First-principles data

We ran r2SCAN on rhombohedral Ga5N2PAs2 (No. 160) and found that its volume is 17.5 Å3/atom.

We ran MACE-MPA-0 (machine-learned potential) on tetragonal Sr2ZrPd3Sb4 (No. 115) and found that its volume is 24.8 Å3/atom.

When monoclinic Ca2BiSbO6 (No. 12) is calculated with PBEsol, the volume is 13.9 Å3/atom.

We ran PET-MAD-S 1.6+D3(BJ) (machine-learned potential) on monoclinic C6H5ClN2O2 (No. 7) and found that its volume is 10.7 Å3/atom. In the lab, it shows a volume of 11.31 Å³/atom (293 K, diffraction).